We ran r2SCAN+rVV10 on K3P7 [P41] and found that its volume is 28 Å³ per atom.
When Y2Pt3AgSn4 [P-4m2] is calculated with r2SCAN meta-GGA, the volume is 22 Å³ per atom.
When HoNi4As2 [P42/mnm] is calculated with r2SCAN meta-GGA, the volume is 14 Å³ per atom.
We ran r2SCAN+rVV10 on K3AgU2S6 [C2/m] and found that its volume is 26 Å³ per atom.
We ran r2SCAN+rVV10 on simple cubic Bi and found that its volume is 34 Å³ per atom. When Bi (R-3m) is measured, the volume is 35.39 Å³/atom (diffraction).
We ran r2SCAN+rVV10 on NaTl2InCl4 [P2/m] and found that its volume is 29 Å³ per atom.
We ran r2SCAN meta-GGA on NaCoPu2O8 [Cmmm] and found that its volume is 13 Å³ per atom.
We ran r2SCAN meta-GGA on β-Y5Mg24 and found that its volume is 25 Å³ per atom.
When K3HgZn2F9 [P-3m1] is calculated with r2SCAN meta-GGA, the volume is 15 Å³ per atom.
When C5H6O4 [P-1] is calculated with r2SCAN+rVV10, the volume is 9 Å³ per atom. Experiment gives C5H6O4 (P-1) a volume of 9.93 Å³/atom (295 K, diffraction).
When Fe10OF19 [Amm2] is calculated with r2SCAN+U, the volume is 12 Å³ per atom.
We ran r2SCAN meta-GGA on Pb2HIO6 [P1] and found that its volume is 14 Å³ per atom.
When SbOF [Pbca] is calculated with r2SCAN+rVV10, the volume is 16 Å³ per atom. When SbOF (Pnma) is measured, the volume is 16.62 Å³/atom (diffraction).
We ran r2SCAN meta-GGA on Au12In5Ga2 [C2/m] and found that its volume is 20 Å³ per atom.
We ran r2SCAN meta-GGA on La2Rh3Ir2B4 [Fmmm] and found that its volume is 14 Å³ per atom.
We ran r2SCAN meta-GGA on Sc6Pd5Ga [Cmmm] and found that its volume is 18 Å³ per atom.
We ran r2SCAN meta-GGA on Ca2Pt3Al9 [C2/c] and found that its volume is 17 Å³ per atom. Experimentally, Ca2Pt3Al9 (Cmcm) has a volume of 16.90 Å³/atom (293 K, diffraction).
We ran r2SCAN meta-GGA on Mg7Zr [Fm-3m] and found that its volume is 23 Å³ per atom.
When K3Tl3NiF8 [R-3m] is calculated with r2SCAN+U, the volume is 20 Å³ per atom.
When Ca2HoTaO6 [P21/c] is calculated with r2SCAN meta-GGA, the volume is 13 Å³ per atom.
When NaAgBi2S4 [I-4m2] is calculated with r2SCAN meta-GGA, the volume is 23 Å³ per atom.
We ran r2SCAN meta-GGA on 2H-CuInO2 [P63/mmc] and found that its volume is 14 Å³ per atom. Experiment gives CuInO2 (R-3m) a volume of 13.60 Å³/atom (diffraction).
We ran r2SCAN meta-GGA on Rb2K4AuO [P1] and found that its volume is 48 Å³ per atom.
When Y3As2Te [P-3m1] is calculated with r2SCAN+rVV10, the volume is 26 Å³ per atom.